Computed values

MgCdVO4 (Cm) by revPBE0 -> volume 12.4 Å^3/atom
IrPb2 (Fm-3m) by PBEsol -> volume 23.9 Å^3/atom
Mg2GeO4 (Fd-3m) by PET-OMAD-S (machine-learned potential) -> volume 10.1 Å^3/atom [measured: volume 10.01 Å³/atom (diffraction)]
Ga2BP3 (Imm2) by PBEsol -> volume 16.9 Å^3/atom
NiSn4 (Fmmm) by r2SCAN -> volume 23.7 Å^3/atom
BaRuFeO6 (P312) by r2SCAN (remark: doubtful) -> volume 14.2 Å^3/atom
Ti2PdTe3Se3 (R3) by vdW-DF3-opt2 -> volume 24.3 Å^3/atom
CaAl2As2 (R-3m) by HSE06 -> volume 23.3 Å^3/atom
Sc6Bi2PS3 (C2/m) by PET-OMAD-S (machine-learned potential) -> volume 20.1 Å^3/atom
α-PbO2-type magnesium difluoride by r2SCAN -> volume 10.6 Å^3/atom [measured: MgF2 (P42/mnm): volume 10.87 Å³/atom (diffraction)]
gold(II) fluoride (Cmce), -2% [001] uniaxial strain by r²SCAN+D3(BJ) -> volume 15.1 Å^3/atom
C54 TiGe2 (Fddd), +0.5% biaxial strain in the (001) plane by r2SCAN -> volume 16.0 Å^3/atom [measured: unstrained TiGe2 (Fddd): volume 15.97 Å³/atom (diffraction)]
LiCuIn2Te4 (I-4) by HISS -> volume 31.3 Å^3/atom
Pb5S2Se2Te (R3m) by r2SCAN -> volume 29.3 Å^3/atom
TaVPt6 (Cmmm) by HSE06 -> volume 15.1 Å^3/atom
TaRuFe4 (F-43m) by MACE-MPA-0 (machine-learned potential) -> volume 12.9 Å^3/atom
Zn3HgS4 (P-43m) by SCAN+rVV10 -> volume 20.6 Å^3/atom
Sc2GaAl (Fm-3m) by HSE06 -> volume 18.9 Å^3/atom
HfZr2GeO8 (P2/m) by MACE-MPA-0 (machine-learned potential) -> volume 12.3 Å^3/atom
FeRhCoSi (F-43m), +1% uniaxial strain along [001] by HSE06 -> volume 12.4 Å^3/atom
manganese aluminium boride MAB phase, +2% [100] uniaxial strain by PET-OMat-S (machine-learned potential) -> volume 9.1 Å^3/atom [measured: unstrained Mn2AlB2 (Cmmm): volume 9.35 Å³/atom (diffraction)]
Be4Se3O (P-43m) by LDA -> volume 13.6 Å^3/atom
AgTaCl6 (R-3), pressurized to 0.5 GPa by HSE06 -> volume 25.8 Å^3/atom
Ag2CdGeSe2Te2 (C2), -0.5% [010] uniaxial strain by r2SCAN -> volume 29.1 Å^3/atom
strontium tin oxide (R-3c) by PBEsol -> volume 13.2 Å^3/atom [measured: SrSnO3 (Pnma): volume 13.13 Å³/atom (diffraction)]
BaSrAgBi (F-43m), +1.5% biaxial strain in the (111) plane by HISS -> volume 36.0 Å^3/atom
BaNiCuSi (P-6m2) by PBEsol -> volume 19.9 Å^3/atom
barium difluoride (P-62m) by PET-OMAD-S (machine-learned potential) -> volume 17.4 Å^3/atom [measured: BaF2 (Fm-3m): volume 19.86 Å³/atom (diffraction)]
Cs2AgNbSe4 (Fddd) by rev-vdW-DF2 -> volume 35.6 Å^3/atom [measured: volume 34.89 Å³/atom (diffraction)]
Ba3Ti2S6 (I4/mmm) by PBEsol -> volume 24.6 Å^3/atom
HfTi3 (P4/mmm) by optB88-vdW -> volume 18.4 Å^3/atom
Mg2Pd2Al (Immm), +0.5% uniaxial strain along [001] by EAM (force field) (remark: doubtful: it relaxed to a cell whose proportions differ from the given one's by over 8%) -> volume 19.2 Å^3/atom